First-principles data

compound	space group	method	result	lab value
β-TiBr3	P63/mcm	PBE+D3(BJ)	a 6.556 Å; lattice parameter c 5.886 Å	a = 6.595, c = 6.095 Å (powder)
MoFePtNi	P4mm	PBE	D(E) averaged from about 0.2 eV below to about 0.2 eV above E$_F$ 0.841 states/eV per atom; mean magnitude of the group velocity on the Fermi surface 3.156 10⁵ m/s; spin polarization near the Fermi level -32.74 %; Voigt–Reuss–Hill shear modulus 108.2 GPa; aggregate Young's modulus Y (VRH) 278.1 GPa; elastic stiffness coefficient c$_{11}$ 417.9 GPa	-